Simulation summary

We ran MVS on RuCoCuAl intermetallic (P4mm) ([001], [110] shear strain component = +1.5%) and found that its density of states within about 0.2 eV of the Fermi level is 0.847 states/eV per atom, its mean Fermi velocity is 3.165 10⁵ m/s, its spin polarisation near the Fermi level is -69.52 % and its largest spin moment on one atom is 1.466 μB.
We ran DFT-HSE06 on Si5Ge4Sn (Imm2) and found that its lattice constant a is 3.981 Å, its lattice constant b is 3.986 Å, its lattice constant c is 28.24 Å, its density is 4.074 g/cm³, its mean distance to the nearest neighbour is 2.421 Å and its shortest distance from Si to its first shell of neighbours is 2.380 Å.
When C6H4BCl3N2Se (C2/m) is calculated with rVV10, the mean electron mass is 2.62 m_e.
When Ti2RuNiBi2 (I-42d) is calculated with DFT-HSE06, the calculated smallest direct gap is 0.867 eV.
When α-AgGaO2 (R-3m) is calculated with DFT-PBEsol, the calculated smallest direct gap is 1.831 eV. In experiments on AgGaO2 (Pna21), the band gap is 2.19 eV (powder).
We ran DFT-HSE06 on copper zirconium phosphide (CuZrP2) (P4/nmm) (pressurized to 6 GPa) and found that its density of states within about 0.2 eV of the Fermi level is 0.255 states/eV per atom.
We ran r²SCAN+D4 on C15H7Cl2N4O2 (P21/c) (pressurized to 1 GPa) and found that its calculated smallest direct gap is 0.337 eV.
We ran PBEsol+U on dysprosium cobalt boride (DyCo3B2) (P6/mmm) and found that its spin polarisation near the Fermi level is 1.73 % and its largest spin moment on one atom is 4.999 μB.